Calculations on Sc₃HfAg₄ (space group I4/mmm, #139) (ordering with I4/mmm symmetry, 42% of pairs unlike) with r2SCAN meta-GGA yield a theoretical band gap Eg of 0.0 eV.
With DFT (PBEsol), we obtain for rosiaite-type NiSb2O6 (space group P-31m) (at 6 GPa) a theoretical band gap Eg of 0.8 eV. Measurements on NiSb2O6 (tetragonal trirutile, P42/mnm) find a band gap of 3.2 eV (powder, nanostructure, UV-vis absorption).
Calculations on CaAg₂TiSSe₃ (space group P1, #1) with DFT (PBEsol) yield a theoretical band gap Eg of 0.4 eV.
With OFR2, we obtain for Hf₃Al₅ (space group Pmmm, #47) a theoretical band gap Eg of 0.0 eV.